As2O3 (space group Fdd2)
functional: HSE
theoretical band gap: 4.61 eV
experiment: As2O3 (monoclinic, P21/c): band gap = 4.0 eV

Cs4Sb2I3Cl9 (space group P4mm, #99)
functional: HSEsol
theoretical band gap: 0.66 eV

Tl2S (space group P-3m1)
functional: HSE
theoretical band gap: 0.00 eV
experiment: Tl2S (R-3): band gap = 1.2 eV

Sc2MgO4 (space group Cmcm, #63)
functional: HSE
theoretical band gap: 4.60 eV

double perovskite YNaCs2Cl6
functional: r2SCAN+rVV10
theoretical band gap: 5.59 eV

AlLiSe2 (space group Cmmm, #65)
functional: HSE
theoretical band gap: 3.23 eV
experiment: AlLiSe2 (Pna21): band gap = 3.6 eV (powder, optical band gap)

Th2Se3S (space group P-62m, #189)
functional: r2SCAN+rVV10
theoretical band gap: 0.51 eV

ZrCaTlF7 (space group Cmcm, #63)
functional: HSE
theoretical band gap: 6.71 eV

TlPt4Tm (space group F-43m, #216)
functional: r²SCAN
remark: 4f levels left out
theoretical band gap: 0.00 eV

TaI2Cl3 (space group Pmmn)
functional: HSE
theoretical band gap: 2.95 eV

CdTlBr3 (space group Pnma, #62)
functional: HSEsol
theoretical band gap: 3.42 eV

Tl2Cu2O3 (space group C2/m)
functional: r²SCAN
theoretical band gap: 0.00 eV

ThNi8BeSi4 (space group Cc)
functional: r²SCAN
theoretical band gap: 0.00 eV

NiKCl3 (space group P63/mmc, #194)
functional: HSE
theoretical band gap: 4.36 eV

PtSnTe (space group Pmn21)
functional: r2SCAN+rVV10
theoretical band gap: 0.00 eV

InAgTe2 (space group R-3m, #166)
functional: HSE
theoretical band gap: 0.00 eV
experiment: InAgTe2 (chalcopyrite, I-42d): band gap = 0.95 eV